First-principles data

Task: estimate the r²SCAN result for rhombohedral LiAgTaNbO₆ in #146.
Answer: atomic volume 11.6 Å³/atom

Task: estimate the GGA-PBE result for PbSnSeTe in R3m.
Answer: atomic volume 31.6 Å³/atom

Q: What does PET-MAD-S 1.6 (machine-learned potential) give for WMoGeSi3 in Amm2?
A: The atomic volume is 13.7 Å³/atom.

Experimentally, MoB (I41/amd) has a volume of 10.23 Å³/atom (diffraction).
Task: estimate the DFT-LDA result for MoB in I41/amd.
Answer: atomic volume 10.0 Å³/atom